Computed values

RbClO3 [R3m] by LAK -> energy of formation -0.84 eV/atom; vs measured: formation enthalpy = -93.8 kcal/mol, or -0.814 eV/atom (298 K)
monoclinic MoO2 by DFT (r2SCAN) -> energy of formation -2.12 eV/atom; vs measured: formation enthalpy = -139.5 kcal/mol, or -2.016 eV/atom (298 K)
kyawthuite (BiSbO4) [C2/c] by r²SCAN+rVV10, corrected for spin-orbit coupling -> energy of formation -1.51 eV/atom
TeCl4 [C2/c] by DFT (PBE) (remark: it relaxed far from the starting structure) -> energy of formation -0.66 eV/atom; vs measured: formation enthalpy = -326.4 kJ/mol (298 K)
AuCd-type MoPt by PET-MAD (a learned potential that was trained on r²SCAN), at its own relaxed structure and not DFT's -> energy of formation -0.34 eV/atom
HgCl (mercury chloride) [I4/mmm] by HSE06, corrected for spin-orbit coupling -> energy of formation -0.67 eV/atom; vs measured: formation enthalpy = -265 kJ/mol for Hg2Cl2 (298 K)
C15 YbAl2 by DFT (PBE) -> energy of formation -0.42 eV/atom
ICl [P21/c] by DFT (r2SCAN) -> energy of formation -0.20 eV/atom; vs measured: formation enthalpy = -8.44 kcal/mol (α, 298 K)
L12 Cu3Au [Pm-3m] by optB86b-vdW -> energy of formation -0.04 eV/atom; vs measured: formation enthalpy = -28.45 kJ/mol (quoted from Orr)
CoS2 (cobalt sulfide) [Pa-3] by revPBE -> energy of formation -0.25 eV/atom; vs measured: formation enthalpy = -33.5 kcal/mol (298 K)
CoPt3 [Pm-3m] by DFT (PBEsol) -> energy of formation -0.05 eV/atom
Cu3PS4 [Pmn21] by DFT (LDA) -> energy of formation -0.36 eV/atom
LaOs4Sb12 (lanthanum osmium antimonide) [Im-3] by DFT (LDA) -> energy of formation -0.21 eV/atom
MgNb2O6 (magnesium niobium oxide) [Pbcn] by DFT (PBE) -> energy of formation -2.73 eV/atom; vs measured: formation enthalpy = -2576 kJ/mol (powder, DSC heat of reaction of MgO with Nb2O5)
ThS (thorium sulfide) [Fm-3m] by r²SCAN+rVV10 -> energy of formation -2.08 eV/atom; vs measured: formation enthalpy = -399.6 kJ/mol (cubic, 298 K)
pyrite-type SiAs2 [Pa-3] by rVV10 -> energy of formation 0.12 eV/atom; vs measured: SiAs2 (Pbam): formation enthalpy = -11.1 kJ/mol (298 K, direct synthesis drop calorimetry)
monoclinic ZnWO4 by BEEF-vdW, with its ensemble's spread -> energy of formation -1.94 eV/atom; vs measured: formation enthalpy = -293 kcal/mol (298 K)
KAg2PS4 [I-42m] by rev-vdW-DF2 -> energy of formation -0.51 eV/atom
LuSi (lutetium silicide) [Cmcm] by DFT (PBE) -> energy of formation -0.79 eV/atom
ErSi [Cmcm] by MS2 -> energy of formation -0.78 eV/atom
LBO (LiB3O5) [Pna21] by DFT (r2SCAN) -> energy of formation -2.59 eV/atom; vs measured: formation enthalpy = -1113.7 kcal/mol for Li2B6O10 (polycrystal, 298 K, solution calorimetry)
BaTm2CuO5 [Pnma] by B3LYP -> energy of formation -3.01 eV/atom
YB4 [P4/mbm] by vdW-DF-cx -> energy of formation -0.64 eV/atom; vs measured: formation enthalpy = -261.7 kJ/mol (UB4 type, 298 K, reaction calorimetry with Pt)
Ba5(BO3)3F [Pnma] by optB88-vdW -> energy of formation -3.16 eV/atom